Within PBE, substitutional N on the O site (N_O) (2-fold site) in orthorhombic PbTiO3 (lead titanium oxide) (space group Cmm2) (-2.4% biaxial strain in the (110) plane, 1/24 doping) is found to have a computed largest energy gap near the Fermi level of 1.252 eV and a computed HOMO-LUMO energy gap ΔE_HL of 0.134 eV.
Within WC, a neutral Se-on-S antisite defect (Se_S) (site 2 of 2) in monoclinic ordered PbS0.8Se0.2 (space group C2/m) (calculated in a cell of 30 atoms) is found to have a computed largest energy gap near the Fermi level of 0.223 eV and a computed HOMO-LUMO energy gap ΔE_HL of 0.223 eV.
Substitutional Se on the S site (Se_S) (next to 3 Cd and 1 Mg) in rhombohedral ordered Mg0.5Cd0.5S (space group R3m) (sublattice concentration 1/14) was studied in PBE0@PBE, where its computed largest energy gap near the Fermi level equals 3.507 eV and its computed HOMO-LUMO energy gap ΔE_HL equals 3.507 eV.
In experiments on MgZn2O3 (alloy, P63mc), the band gap is 3.99 eV (film, optical transmission). A neutral O vacancy (site 6 of 6) in MgZn2O3 (space group P3m1) (48-atom cell) was studied in HSE06@PBE, where its computed largest energy gap near the Fermi level equals 1.607 eV and its computed HOMO-LUMO energy gap ΔE_HL equals 1.607 eV.